Simulation summary

With PET-OMAD-S+D3(BJ) (machine-learned potential), we obtain for K3SbS4 (space group #161) an average volume per atom of 26.1 Å3/atom. When K3SbS4 (Cmc21) is measured, the volume is 29.12 Å³/atom (diffraction).
With DFT (PBE), we obtain for NiSbP (space group #198) a computed k-mesh bandgap (can be wider than the actual bandgap, values under 0.1 eV given as 0) of 0.00 eV.
Calculations on NiTeSe (space group #156) (-1% uniaxial strain along [0001]) with DFT (PBEsol) yield a DOS within ~0.2 eV of EF of 0.480 states/eV per atom, an average Fermi velocity of 5.575 10⁵ m/s, a strain energy per atom of 0.489 meV per atom and a uniaxial stress (+ tensile, − compressive) of -0.762 GPa.
With DFT (PBEsol), we obtain for LaSi2NbO8 (space group #119) (+1.6% biaxial strain in the (100) plane) an average volume per atom of 12.1 Å3/atom.
Calculations on wurtzite ZnO (space group #186) (+5.4% shear strain between [0001] and [11-20]) with HSE06@PBE yield a computed minimum direct band gap of 2.399 eV. Experiment gives unstrained ZnO (wurtzite, P63mc) a band gap of 3.2 eV.
Calculations on SnHfSr2O6 (space group #123) (at 10 GPa) with DFT (PBEsol) yield an average volume per atom of 12.9 Å3/atom.
With DFT (PBEsol), we obtain for GaIn2AsSb2 (space group #44) (+3.6% biaxial strain in the (010) plane) a lowest zone-center optical phonon frequency (negative if imaginary) of 41.97 1/cm.
Calculations on In3PAs2 (space group #156) (P3m1 order with 17% unlike pairs) with PBE+D3 yield an average volume per atom of 28.2 Å3/atom.
With HSE06@PBE, we obtain for YAlO3 (space group #156) (+2% biaxial strain in the (0001) plane) a computed minimum direct band gap of 4.593 eV.
With r2SCAN meta-GGA, we obtain for Mg2Cd3ZnTe6 (space group C222) (+1% uniaxial strain along [100], other dimensions held) a hole effective mass (harmonic mean over directions) of 0.365 m_0, a strain energy per atom of 0.445 meV per atom and a uniaxial stress (+ tensile, − compressive) of 0.534 GPa.
With LDA+SOC, we obtain for face-centered cubic Ni a net magnetic moment μ of 0.57 Bohr magnetons per atom. When Ni (Fm-3m) is measured, the saturation moment per atom is 0.6 μB (bulk).
Calculations on Al2AsSb (space group #216) (-1.5% biaxial strain in the (001) plane) with DFT (PBEsol) yield a ρ_calc of 4.057 g/cc, an average nearest-neighbor distance of 2.517 Å, a shortest Al nearest-neighbour distance of 2.481 Å, a distance from aluminum to the furthest atom in its first coordination sphere of 2.627 Å and an out-of-plane strain normal to (001) of 1.484 %.
Calculations on FeBiSc2O6 (space group #8) (-2% biaxial strain in the (001) plane) with DFT (PBE) yield a computed VBM–CBM gap of 1.39 eV.
With r2SCAN meta-GGA, we obtain for Ga3Al3As5Sb (space group P3m1) a Debye temperature from elastic constants of 354.8 K.
Calculations on a sheet of Sn2CO2 with WC (remark: without LO-TO splitting) yield a highest Γ-point phonon frequency of 684 1/cm.
Calculations on Sn2PbSeTe2 (space group P3m1) with PET-OMat-S (machine-learned potential) yield a G_Hill of 13.60 GPa, a VRH-averaged elastic modulus E of 35.33 GPa, a second-order elastic constant C11 of 58.45 GPa, a second-order elastic constant C12 of 19.77 GPa, a second-order elastic constant C13 of 22.73 GPa and a second-order elastic constant C33 of 30.19 GPa.